Calculated properties

LDA run on N1 Ti1, at the lattice parameters of HfN finished: computed band-gap energy = 0.00 eV [expt.: unstrained N1 Ti1 (rock-salt (B1), Fm-3m): band gap 0 eV (a metal, no gap)]
LDA run on Be1 Se1 Te1 Zn1 (#160), biaxially strained by -3% in the (0001) plane finished: volume per atom = 20.5 Å³/atom
PBEsol run on C1 Hf4 N3 (#221) finished: Debye temperature from elastic constants = 536.3 K
EAM (force field) run on Ag finished: volume per atom = 17.1 Å³/atom [expt.: volume 17.06 Å³/atom (diffraction)]
HSE06@PBE run on B2 N1 P1 (#122), +1.5% biaxial (110) strain at constant perpendicular cell length finished: computed smallest direct gap = 3.315 eV
r²SCAN run on hexagonal Ag2O finished: e-ph resistivity at room temperature (I ∥ c) = 36.89 uOhm cm, λep = 0.485, electron mean free path λ (300 K) = 3.538 nm
PBEsol run on TiP (P63/mmc) (remark: doubtful) finished: λep = 0.359
SCAN run on Ga1 In2 P3 (#119) finished: computed smallest direct gap = 1.209 eV
r²SCAN run on Al2 Cu1 Rh1 (#225) (remark: without LO-TO splitting) finished: maximum zone-center phonon frequency (no LO-TO splitting) = 315 cm^-1
GW (G₀W₀@PBE) run on wurtzite SiC finished: computed smallest direct gap = 4.988 eV [expt.: SiC (cubic, F-43m): smallest direct gap 6.0 eV (300 K)]
PBEsol run on C1 N2 Nb2 Ta1 (#156) finished: resistivity ρ at 300 K = 19.0 uOhm cm
PBEsol run on Rh3 S2 Sn2 (#166), at the lattice parameters of Ni3Sn2S2 finished: electronic DOS in a window of about ±0.2 eV centered on the Fermi energy = 0.467 states/eV per atom
r²SCAN run on N4 Nb1 Ta1 Zr2 (#187) finished: volume per atom = 11.3 Å³/atom
PBEsol run on Ca1 Tl3 (#221) (remark: without LO-TO splitting) finished: maximum zone-center phonon frequency (no LO-TO splitting) = 145 cm^-1
PBEsol run on AlB2-type TiB2 (P6/mmm) finished: electronic DOS in a window of about ±0.4 eV centered on the Fermi energy = 0.130 states/eV per atom, shear modulus (VRH average) = 269.6 GPa, Young's modulus (Voigt–Reuss–Hill average) = 604.4 GPa, elastic stiffness coefficient c11 = 676.1 GPa, elastic stiffness coefficient c12 = 71.76 GPa, elastic stiffness coefficient c13 = 110.6 GPa [expt.: shear modulus 259 GPa (polycrystal, dynamic resonance), Young's modulus 565 GPa (polycrystal, 293 K, evaluated trend of published measurements), C11 690 GPa (hexagonal, single crystal, 298 K), C12 48.98 GPa (single crystal, 300 K), C13 95.25 GPa (single crystal, 300 K)]
PBEsol run on C1 Mo1 W1 (#156) finished: directionally averaged resistivity–mean free path product = 7.729 10⁻¹⁶ Ω m², product of resistivity and electron mean free path in the ab plane = 8.783 10⁻¹⁶ Ω m², ρ0λ along c = 6.233 10⁻¹⁶ Ω m², ν_VRH = 0.278, isotropic aggregate VP = 6.367 km/s, isotropic aggregate VS = 3.531 km/s
PET-MAD-S 1.6 (machine-learned potential) run on MgO (Fm-3m), at 1.5 GPa finished: volume per atom = 9.2 Å³/atom [expt.: MgO (Fm-3m) at ambient pressure: volume 9.35 Å³/atom (300 K, diffraction)]
LDA run on D022-TiGa3, biaxially strained by +1% in the (001) plane finished: computed band-gap energy = 0.00 eV [expt.: unstrained TiGa3 (tetragonal, I4/mmm): band gap 0 eV (a metal, no gap)]
LDA (VWN) run on Mg1 S1 Se1 Zn1 (#156), at 3 GPa finished: computed band-gap energy = 1.65 eV
PBEsol run on B6 Ta1 V2 (#166) finished: volume per atom = 8.2 Å³/atom
r²SCAN run on RhRu5 (P-6m2) finished: ρ0λ along c = 5.408 10⁻¹⁶ Ω m²
LDA run on Cd1 Te4 Zn3 (#215) (remark: doubtful: it includes the strain energy of another functional's geometry) finished: mixing enthalpy with respect to F-43m CdTe and F-43m ZnTe = 10.44 meV/atom
PET-OMAD-S (machine-learned potential) run on Cd1 Mg1 Se2 (#156) (remark: without LO-TO splitting) finished: maximum zone-center phonon frequency (no LO-TO splitting) = 267 cm^-1
PET-OMat-S (machine-learned potential) run on Ga2 Y1 (#191) finished: shear modulus (VRH average) = 48.98 GPa, Young's modulus (Voigt–Reuss–Hill average) = 118.2 GPa, elastic stiffness coefficient c11 = 162.3 GPa, elastic stiffness coefficient c12 = 46.79 GPa, elastic stiffness coefficient c13 = 40.82 GPa, elastic stiffness coefficient c33 = 71.39 GPa
PBE+SOC run on Rb (Im-3m), +1.6% biaxial strain in the (001) plane finished: volume per atom = 74.8 Å³/atom [expt.: unstrained Rb (Im-3m): volume 88.56 Å³/atom (90 K, diffraction)]
PBEsol run on half-Heusler ScNiSb, biaxially strained by +0.5% in the (111) plane (remark: doubtful: the gap is so narrow that the bands may be inverted) finished: hole effective mass mh* harmonically averaged over directions = 0.359 m₀
GLLB-SC run on Al1 Ba1 H1 Si1 (#156), uniaxial strain ε = -1.6% along [0001] finished: computed band-gap energy = 1.55 eV
r²SCAN run on HfTiN2 (P4/mmm), 1 + 1 superlattice finished: electronic DOS in a window of about ±0.4 eV centered on the Fermi energy = 0.405 states/eV per atom, direction-averaged Drude plasma frequency = 7.913 eV, Drude plasma frequency for light polarized in the basal plane = 7.917 eV, intraband plasma energy for polarisation parallel to the c axis = 7.905 eV, directionally averaged resistivity–mean free path product = 6.323 10⁻¹⁶ Ω m², product of resistivity and electron mean free path in the ab plane = 6.398 10⁻¹⁶ Ω m²
PBEsol run on full-Heusler LuNi2Sn finished: density = 10.86 g/cm3, mean NN distance = 2.733 Å, lattice parameter a = 6.312 Å, average distance from the Ni site to its 8 nearest neighbors = 2.733 Å [expt.: a = 6.345 Å (diffraction)]
PET-MAD-S 1.6 (machine-learned potential) run on Mg2SiO4 (Fd-3m), -0.8% biaxial strain in the (001) plane finished: volume per atom = 9.3 Å³/atom [expt.: unstrained Mg2SiO4 (Fd-3m): volume 9.36 Å³/atom (diffraction)]
PBE run on AlB2-type MgB2, uniaxial strain ε = +0.8% along [0001] finished: electronic DOS in a window of about ±0.2 eV centered on the Fermi energy = 0.235 states/eV per atom, mean Fermi velocity ⟨vF⟩ = 8.321 10⁵ m/s, direction-averaged Drude plasma frequency = 7.004 eV, Drude plasma frequency for light polarized in the basal plane = 7.196 eV, intraband plasma energy for polarisation parallel to the c axis = 6.602 eV, directionally averaged resistivity–mean free path product = 9.142 10⁻¹⁶ Ω m² [expt.: MgB2 (P6/mmm): plasma energy 6.3 eV (roughly, along c, from the spectral weight below 1.7 eV, at room temperature, by ellipsometry and reflectivity, on a single crystal); unstrained MgB2 (P6/mmm): plasma energy 6.3 eV (in the basal plane, 295 K, ellipsometry and reflectivity)]
GW (G₀W₀@PBE) run on antifluorite Na2S (Fm-3m) finished: computed band-gap energy = 4.22 eV